Calculated properties

Compound & Symmetry & System & Theory & Remark & Result & measured \\
\hline
Y$_3$PtIn$_5$ & #189 & (10-10) surface plane, d$_{slab}$ = 19.2 Å & r2SCAN meta-GGA & - & WF 3.71 eV & - \\
AuCoS$_2$ & #13 & mercury dopant on a gold site (Hg$_{Au}$), 1 out of 8 & WC & doubtful: it includes the strain energy of another functional's geometry & substitutional energy -0.56 eV & - \\
RhPdNi2Ge2 & P4mm & neutral Ge vacancy (next to 4 Ni, 1 Pd and 4 Rh), 24-atom cell & HISS & - & DOS within ~0.4 eV of E$_F$ 0.411 states/eV per atom & - \\
TiMoS$_2$Se$_2$ & #6 & - & GFN1-xTB (tight binding) & - & DOS within ~0.4 eV of E$_F$ 0.439 states/eV per atom & - \\
CsPrZnTe$_3$ & #63 & - & DFT (PBEsol) & - & a-axis length 4.436 angstrom; unit cell dimension b 16.75 angstrom; unit-cell parameter c 11.79 angstrom & a = 4.49, b = 16.647, c = 11.929 Å (153 K, X-ray diffraction, on the paper's own axes) \\
BaPt$_2$In & #194 & rubidium dopant on a barium site (Rb$_{Ba}$), 1 out of 8 & WC & - & DOS within ~0.4 eV of E$_F$ 0.409 states/eV per atom & - \\
Rb$_2$KAs & #194 & (11-20) surface plane, d$_{slab}$ = 14.6 Å & DFT-LDA & - & DOS within ~0.2 eV of E$_F$ 0.646 states/eV per atom & - \\
GaAlBi2 & R3m & Sb substituting for Bi (next to 3 Al and 1 Ga), 1 in 14 & MS-PBEl & doubtful: it includes the strain energy of another functional's geometry & substitutional energy -0.45 eV & - \\
TiCu$_3$S$_4$ & #215 & neutral native copper interstitial (Cu$_{i}$), cell size N$_{atoms}$ = 32 & r2SCAN meta-GGA & - & DOS within ~0.4 eV of E$_F$ 0.644 states/eV per atom & - \\
MgCuAgGeO$_4$ & #82 & - & TASK & - & DOS within ~0.4 eV of E$_F$ 0.539 states/eV per atom & - \\
BaMgGe & #198 & - & SevenNet-l3i5 (machine-learned potential) & - & VRH shear modulus G 15.47 GPa; Hill Young's modulus E$_H$ 39.88 GPa; single-crystal elastic constant C11 48.48 GPa; single-crystal elastic constant C12 22.95 GPa; single-crystal elastic constant C44 17.60 GPa; isotropic Poisson ratio (VRH) 0.289 & - \\
Co$_2$AgCu & #139 & palladium dopant on a copper site (Pd$_{Cu}$), 1 out of 9 & r2SCAN meta-GGA & doubtful: it includes the strain energy of another functional's geometry & substitutional energy -0.14 eV & - \\
YBiSb4O8BrCl & I4mm & - & HSE06 hybrid DFT & - & electron effective mass m* 0.28 m_e & - \\
IrAgBi2O8 & P2/m & - & vdW-DF3-opt2 & - & DOS within ~0.4 eV of E$_F$ 0.459 states/eV per atom & - \\
Rb2AgNbS4 & Fddd & (010) surface, 6.8 Å film & rev-vdW-DF2 & - & CBM depth below vacuum 2.84 eV & - \\
NiAgCu$_2$Al$_6$ & #156 & manganese dopant on a nickel site (Mn$_{Ni}$), 1 out of 4 & r2SCAN meta-GGA & - & substitutional energy 0.95 eV & - \\
CaYCu$_2$Ga$_4$ & #38 & (1 1 0) surface plane, d$_{slab}$ = 3.6 Å & r2SCAN meta-GGA & - & DOS within ~0.2 eV of E$_F$ 0.507 states/eV per atom & - \\
Ta$_2$VFe & #225 & (1 1 0) surface plane, d$_{slab}$ = 6.5 Å & HSE06 hybrid DFT & doubtful: it includes the strain energy of another functional's geometry & surface energy per unit area 2.94 J m⁻² & - \\
Sc$_4$Ag$_2$HgAl & #12 & - & DFT (PBEsol) & - & DOS within ~0.4 eV of E$_F$ 0.910 states/eV per atom & - \\
LiHfZrN$_3$ & #12 & - & DFT-LDA & - & hole effective mass (harmonic mean over directions) 0.750 m_e & - \\
Sn$_6$SiO$_8$ & #216 & manganese dopant on a tin site (Mn$_{Sn}$), doped with 8.33% manganese & HSE06 hybrid DFT & - & a-axis length 10.30 angstrom; average distance from the dopant site to its 2 nearest neighbors 1.977 angstrom; relative change in volume per atom -2.241 % & - \\
Cu5Ge & C2/m & (100) surface, 7.6 Å film & HSE06 hybrid DFT & doubtful & DOS within ~0.2 eV of E$_F$ 0.197 states/eV per atom & - \\
iridium trioxide & #167 & neutral missing iridium atom (v$_{Ir}$), O-rich environment, 32 atoms per supercell & r2SCAN meta-GGA & doubtful & formation energy E$_f$ 4.75 eV & - \\
Co3Pt4Cu & P4/mmm & - & r2SCAN meta-GGA & - & atomic volume 13.4 Å3/atom & - \\
CaZnGa$_3$ & #107 & (1 0 0) surface plane, d$_{slab}$ = 4.1 Å & r2SCAN meta-GGA & - & average nearest-neighbor distance 2.679 angstrom; film thickness measured between the outermost atomic centers 2.423 angstrom; minimum interatomic distance 2.566 angstrom & - \\
Ag$_2$CdSiTe$_4$ & #121 & (1 0 0) surface plane, d$_{slab}$ = 12.5 Å & HSE06 hybrid DFT & - & surface energy per unit area 0.42 J m⁻² & - \\
YSc$_3$In$_2$N$_6$ & #5 & carbon dopant on a nitrogen site (C$_{N}$) (site 1 of 3), 1 out of 18 & r2SCAN meta-GGA & - & computed widest band gap in the vicinity of the Fermi level 1.574 eV; computed HOMO-LUMO energy gap ΔE$_{HL}$ 0.000 eV & - \\
MnFe$_8$ & #139 & (1 0 0) surface plane, d$_{slab}$ = 8.4 Å & HSE06 hybrid DFT & doubtful & WF 3.63 eV & - \\
Pb$_2$ZnO$_2$Cl$_2$ & #12 & free-standing 2D crystal, thickness of 2 layers & HSE06 hybrid DFT & - & CBM depth below vacuum 2.48 eV & - \\
MnPO4 & Pnma & Ti substituting for Mn, 25% Ti & r2SCAN meta-GGA & not the ground state & a-axis length 9.794 angstrom; unit cell dimension b 5.935 angstrom; unit-cell parameter c 4.867 angstrom; average distance from the dopant site to its 4 nearest neighbors 1.943 angstrom; relative change in volume per atom 2.078 % & - \\
W$_2$HfTiSi$_2$Ge$_6$ & #5 & - & LDA (VWN) & - & DOS within ~0.4 eV of E$_F$ 0.368 states/eV per atom & - \\
Cs$_2$TaBr$_6$ & #225 & (1 1 0) surface plane, d$_{slab}$ = 15.1 Å & DFT (PBEsol) & - & surface energy per unit area 0.10 J m⁻² & - \\